DFT results

r²SCAN+rVV10 predicts that Hf2Zr3N4 (P-3m1) has a calculated bandgap of 0.0 eV.

HSE06 predicts that Dy3 N1 Se3 (No. 62) (remark: 4f levels left out) has a calculated bandgap of 1.9 eV.

r²SCAN predicts that Hf14ZrReO32 (hafnium zirconium rhenium oxide) (No. 1) has a calculated bandgap of 0.8 eV.

r²SCAN predicts that V (vanadium) (No. 12) (no spin) has a calculated bandgap of 0.0 eV. As measured, V (phase not stated) has a band gap of 0 eV (metallic, no gap).

HSE06+D3 gives Ag2HgSnTe4 (silver mercury tin telluride) (No. 121) a calculated bandgap of 0.4 eV.

r²SCAN predicts that C15 ScAl2 (No. 227) has a calculated bandgap of 0.0 eV. When ScAl2 (Fd-3m) is measured, the band gap is 0 eV (C15 (Cu2Mg type), a metal, no gap).

r²SCANh gives As1 Ga15 Mo8 O48 (No. 42) a calculated bandgap of 0.7 eV.

HSE06 predicts that Mg2VN3 (Cc) has a calculated bandgap of 2.7 eV.

PBEsol gives Y7RhZr8N16 (yttrium rhodium zirconium nitride) (No. 2) a calculated bandgap of 0.0 eV.

r²SCAN gives Ca3Al2O6 (tricalcium aluminate) (No. 139) a calculated bandgap of 3.2 eV.

r²SCAN+rVV10 gives La4CuO7 (lanthanum copper oxide) (No. 12) a calculated bandgap of 1.1 eV.

HSE06 predicts that B1 F32 H16 N15 O48 Xe16 (No. 8) has a calculated bandgap of 4.2 eV.

r²SCAN+rVV10 predicts that cubic spinel CuIn5S8 has a calculated bandgap of 0.4 eV. In experiments on CuIn5S8 (alloy, Fd-3m), the band gap is 1.5 eV (optical gap).

HSE06 gives HgBeSe2 (Pna21) a calculated bandgap of 2.0 eV.

HSE06 gives PbIn4Te7 (lead indium telluride) (No. 31) a calculated bandgap of 2.1 eV.

r²SCAN+rVV10 predicts that As1 Mn1 O6 Pt1 (No. 163) has a calculated bandgap of 0.2 eV.

r²SCAN+rVV10 predicts that CaGe3 (calcium germanide) (No. 139) has a calculated bandgap of 0.0 eV. In experiments on it, the band gap is 0 eV (a metal, no gap).

r²SCANh gives BaCuS3 (barium copper sulfide) (No. 14) a calculated bandgap of 1.5 eV.

DD-RSH-CAM with spin-orbit coupling predicts that Cu3 S1 Se2 Ta1 Te1 (No. 8) has a calculated bandgap of 2.3 eV.

HSE06 predicts that Bi7 S48 Sb24 V1 (No. 8) has a calculated bandgap of 1.4 eV.

vdW-DF3-opt2 predicts that S2 Sn3 Te1 (No. 164) has a calculated bandgap of 0.0 eV.

r²SCAN+rVV10 predicts that In2BiSb (P-4m2) has a calculated bandgap of 0.0 eV.

r²SCANh gives TlBiSe2 (thallium bismuth selenide) (No. 166) a calculated bandgap of 0.8 eV.

HSE06+D3 predicts that Au3Ga(NO2)4(NO3)16 (P-1) has a calculated bandgap of 3.5 eV.

DD-RSH-CAM with spin-orbit coupling predicts that SrSn2O3 (strontium tin oxide) (No. 54) has a calculated bandgap of 3.5 eV.

HSE06 predicts that Ag1 Sb1 Se1 (No. 62) has a calculated bandgap of 0.6 eV.

evGW0 gives chalcopyrite cadmium silicon phosphide a calculated bandgap of 2.2 eV. Experiment gives it a band gap of 2.2 eV (chalcopyrite, 0 K).

r²SCAN gives Ba1 O6 Te2 (No. 63) a calculated bandgap of 2.5 eV.

r²SCAN gives ZrB (zirconium monoboride) (No. 63) a calculated bandgap of 0.0 eV. In experiments on ZrB (cubic, Fm-3m), the band gap is 0 eV (a metal, no gap).

r²SCAN+rVV10 gives Mg1 P3 Rh6 Si1 (No. 187) a calculated bandgap of 0.0 eV.

HSE06 gives BiGa32Al15O72 (bismuth gallium aluminum oxide) (No. 143) a calculated bandgap of 3.5 eV.

r²SCAN+U predicts that CoTa2O6 (P42/mnm) has a calculated bandgap of 3.1 eV. As measured, it has a band gap of 3.22 eV (trirutile, powder, UV-Vis diffuse reflectance).